r2SCAN meta-GGA run on Pt₃Ir₆Zr₂Hf [C2/m] finished: density = 18.61 g/cm³, mean distance to the nearest neighbour = 2.792 Å, lattice constant a = 9.657 Å, lattice constant b = 5.646 Å, lattice constant c = 6.872 Å, β of the conventional cell = 91.05 °
PET-MAD-S 1.6+D3(BJ) (machine-learned potential) run on Hg₂Zn₃CdS₅Se [Cm], +1.2% (001) biaxial strain finished: volume = 22.9 Å³ per atom
r2SCAN meta-GGA run on SnAlAgTe₂S₂ [C2] finished: hole mass (harmonic mean over directions) = 0.767 m_e, highest zone-centre vibration of the computed cell = 437.2 cm⁻¹, energy of mixing from AgAlSnTe4 and AgAlSnS4 in the I-4 structure = 19.87 meV/atom
HSE12 run on Au5Sn [P-1] finished: volume = 18.4 Å³ per atom; vs measured: Au5Sn (R32): volume 17.88 Å³/atom (diffraction)